Calculated properties

* Sc₂ON in P4/nmm, #129: r2SCAN shear modulus 144 GPa, Young's modulus 348 GPa
* Ti₆Ru₆AsP₅ in P6̄2m, #189: r2SCAN shear modulus 105 GPa, Young's modulus 273 GPa
* WMo₆ in R3̄m, #166: r²SCAN+D4 shear modulus 135 GPa, Young's modulus 350 GPa
* TmAgSn in F4̄3m, #216: r²SCAN+rVV10 shear modulus 43 GPa, Young's modulus 110 GPa
* Ca3NdTbTe2Se3 in R3m: r²SCAN+rVV10 shear modulus 33 GPa, Young's modulus 83 GPa
* Ta₉IrSb₂ in P3̄, #147: r²SCAN+rVV10 shear modulus 100 GPa, Young's modulus 260 GPa
* Ti₆NbCN₆ in P6₃/mmc, #194: r2SCAN shear modulus 205 GPa, Young's modulus 499 GPa
* cubic CaTiO₃: r2SCAN shear modulus 117 GPa, Young's modulus 291 GPa [observed: CaTiO3 (perovskite, Pnma): shear modulus = 104 GPa]
* Tl₃In₃Se₂S₄ in C2/m, #12: r2SCAN shear modulus 24 GPa, Young's modulus 62 GPa
* Sr₁₁GaSb₉ in Iba2, #45: r²SCAN+rVV10 shear modulus 24 GPa, Young's modulus 58 GPa
* Sr₄CdSi₇ in P6̄m2, #187: r2SCAN shear modulus 29 GPa, Young's modulus 73 GPa
* BaSr₂(AsO₄)₂ in R3̄m, #166: r2SCAN shear modulus 42 GPa, Young's modulus 108 GPa
* Sb₃AsO₆ in Pc, #7: r²SCAN+rVV10 shear modulus 15 GPa, Young's modulus 37 GPa
* Mg₅In₆ in C2/m, #12: r2SCAN shear modulus 18 GPa, Young's modulus 47 GPa
* Eu3Ag2In9 in Immm: r2SCAN shear modulus 29 GPa, Young's modulus 73 GPa
* Li2LaAlS4 in I-42m: r2SCAN shear modulus 31 GPa, Young's modulus 80 GPa
* GaSn2Ge2 in I-4: r²SCAN+rVV10 shear modulus 18 GPa, Young's modulus 48 GPa
* Sc₆FeInTe in P6̄, #174: PBEsol shear modulus 43 GPa, Young's modulus 109 GPa
* AgAl₂Si₂As₅ in P2₁, #4: r2SCAN shear modulus 40 GPa, Young's modulus 103 GPa
* MnCu in P4/nmm, #129: r2SCAN shear modulus 49 GPa, Young's modulus 130 GPa
* K2Sc2Se3 in R-3m: r2SCAN shear modulus 9 GPa, Young's modulus 24 GPa
* CsCuO₂ in R3̄, #148: r²SCAN+U shear modulus 10 GPa, Young's modulus 26 GPa
* half-Heusler HfPdSn: r2SCAN shear modulus 65 GPa, Young's modulus 167 GPa
* CsVO₃ in Pbcm, #57: r2SCAN shear modulus 13 GPa, Young's modulus 34 GPa
* Na₄C₄As in R3̄m, #166: r2SCAN shear modulus 32 GPa, Young's modulus 77 GPa
* C40 TaSi2 in P6222: r²SCAN+rVV10 shear modulus 160 GPa, Young's modulus 378 GPa [observed: shear modulus = 151 GPa (295 K, resonant ultrasound spectroscopy), Young's modulus = 337 GPa (293 K)]
* Hf₂Zr₂CuAu in Cmmm, #65: r2SCAN shear modulus 52 GPa, Young's modulus 137 GPa
* RbBiO₃ in Pm3̄m, #221: r²SCAN+rVV10 shear modulus 83 GPa, Young's modulus 198 GPa
* Fe₃Ni₂ in R3̄m, #166: r2SCAN shear modulus 60 GPa, Young's modulus 163 GPa [observed: Fe0.60Ni0.40 (alloy, Fm-3m): shear modulus = 72 GPa (paramagnetic-state modulus)]
* CaTeO4 in Pbcn: r2SCAN shear modulus 44 GPa, Young's modulus 115 GPa
* NaTlS in Pnma, #62: PBEsol shear modulus 14 GPa, Young's modulus 36 GPa
* GaAlAs₂ in P3m1, #156: r²SCAN+rVV10 shear modulus 45 GPa, Young's modulus 113 GPa